Simulation summary

W2SSe2Te [Cm] / MACE-MPA-0+D3(BJ) (machine-learned potential) / minimum optical phonon frequency ω_min at the Γ point (imaginary modes negative): 89.16 1/cm
MgVPBr [Pmm2, no. 25] / MACE-MPA-0 (machine-learned potential) / ΔH_f: -0.36 eV per atom
HfNbP2 [P63mc, no. 186] / PBEsol / mean atomic volume: 16.7 A^3/atom
Ba3Ti2SnO9 [Cm, no. 8] / HSEsol / computed band gap: 3.99 eV
ordered Sn0.5Si0.125Ge0.375 [P3m1, no. 156], under biaxial strain of +1.5% in the (0001) plane / GFN1-xTB (tight binding) / mean atomic volume: 28.6 A^3/atom
TiHfCN [R3m, no. 160], +3.6% strain applied along the [0001] axis / PBE / lattice parameter a: 3.132 angstrom / unit cell dimension c: 15.95 angstrom / density: 9.279 g/cm^3 / mean nearest-neighbour distance: 2.223 angstrom / minimum first-shell coordination distance d_min of Ti: 2.187 angstrom / first-shell Ti bond distance (max.): 2.242 angstrom
CrPdOSe [Pm, no. 6] / LDA / ΔH_f: -0.76 eV per atom
Mg2CdZn2Te5 [Imm2] / r²SCAN+D3(BJ)-ATM / directional harmonic mean hole mass ⟨1/m_h*⟩⁻¹: 0.383 m₀
cobaltous chloride (CoCl2), two-dimensional crystal, +3.6% equibiaxial in-plane strain / PET-OMat-S (machine-learned potential) (remark: without LO-TO splitting) / highest optical phonon frequency at Γ: 229 1/cm
ordered PtGe0.25Si0.75 [Pm, no. 6], under biaxial strain of -3.6% in the (100) plane, other dimensions fixed / PW91+SOC / computed band gap: 0.00 eV
ordered BaPd2P0.5As1.5 [P4mm, no. 99], under biaxial strain of +2% in the (110) plane / PBE (remark: doubtful) / E_strained − E_unstrained: 3.116 meV/atom
cadmium dichloride (CdCl2), two-dimensional crystal / PBE / VBM depth below vacuum: 8.05 eV
CuAu-ordered In0.5Ga0.5Sb [P-4m2, no. 115] / PBE+D3(BJ) (remark: without LO-TO splitting) / highest optical phonon frequency at Γ: 201 1/cm
GaB6As5Sb2 [R3m, no. 160] / revPBE+D3(BJ) / ΔH_f: 0.18 eV per atom
ordered Mg0.6Cd0.4O [I4/mmm, no. 139], under biaxial strain of +1.2% in the (100) plane / PBEsol (remark: doubtful) / directional harmonic mean hole mass ⟨1/m_h*⟩⁻¹: 0.669 m₀
In2NiSn [P4/mmm] / PBE / DOS within ~0.2 eV of E_F: 0.498 states/eV per atom / Fermi-surface average of v_F: 7.338 10⁵ m/s
Al6Sb5As [Pm, no. 6], +3% strain applied along the [100] axis / RPBE / directional harmonic mean hole mass ⟨1/m_h*⟩⁻¹: 0.182 m₀
cubic CsCdCl3 [Pm-3m] / PBE / G_Hill: 14.17 GPa / Young's modulus (Voigt–Reuss–Hill average): 36.78 GPa / c11: 52.35 GPa / c12: 19.20 GPa / c44: 12.77 GPa
indium(II) sulfide (InS), two-dimensional crystal, -1% equibiaxial in-plane strain / HSE06@PBE / computed minimum direct energy gap: 3.057 eV
vanadium(IV) selenide (VSe2), two-dimensional crystal, with the lattice vectors of NbSe2 / r2SCAN / work function: 5.54 eV
ordered Sn0.25Si0.75 [P3m1, no. 156], under biaxial strain of +1.6% in the (0001) plane, other dimensions fixed / HSE06 / computed minimum direct energy gap: 0.387 eV
TiWSi4 [Amm2, no. 38] / PET-OMat-S (machine-learned potential) / G_Hill: 69.96 GPa / Young's modulus (Voigt–Reuss–Hill average): 181.8 GPa / Hill-averaged Poisson ratio: 0.299 / polycrystalline P-wave velocity: 6.029 km/s / polycrystalline transverse sound velocity: 3.228 km/s / Debye characteristic temperature from elastic data: 443.4 K
MoRh3 [Pm-3m], on the lattice of NbRh3 / PBEsol / computed band gap: 0.00 eV
zinc-blende ZnSe, under biaxial strain of -1.5% in the (110) plane / rSCAN / mean atomic volume: 22.3 A^3/atom; vs experiment: unstrained ZnSe (F-43m): volume 22.76 Å³/atom (diffraction)